{"formula": "SbS2", "sg": "C2/m", "xc": "derived from perturbation theory for the dielectric response (r2SCAN)", "largest principal refractive index": 3.60, "mean Born charge of Sb [e]": 4.52}
{"formula": "rhombohedral SrPb2TeO6", "sg": "R3", "case": "temperature: 300", "xc": "Boltzmann equation in PET-MAD, on a structure that the potential relaxed and DFT didn't", "mean width of the phonons, as a share of their frequency, at 300 K by the Boltzmann equation in a learned potential [%]": 29.62}
{"formula": "cubic Dy2RhCu (111) surface", "sg": "Fm-3m", "xc": "r2SCAN", "work function [eV]": 3.01}
{"formula": "monoclinic silica", "sg": "C2/m", "lab value": "SiO2 (P3221): optical gap = 8.5 eV (the onset of absorption, not the exciton's peak, at 80 K, by optical absorption, on a single crystal)", "xc": "HSE06", "calculated band gap [eV]": 7.65}